First-principles data

PBEsol+SOC predicts that tetragonal Fe<sub>2</sub>YbGe<sub>2</sub> (I4/mmm, No. 139) (magnetic moments reversed on every other (001) plane) (remark: 4f moments left out) has a largest on-site spin moment of 1.739 Bohr magnetons and a maximum absolute m<sub>orb</sub> over all atomic sites of 0.056 Bohr magnetons. LDA gives Cr2O3 (Immm) (spins up-up-down) a largest on-site spin moment of 2.430 Bohr magnetons and a ΔE relative to the FM-initialised state of -64.16 meV per Cr atom. Experiment gives Cr2O3 (R-3c) an ordered moment of 2.48 μB (for Cr, by spherical neutron polarimetry).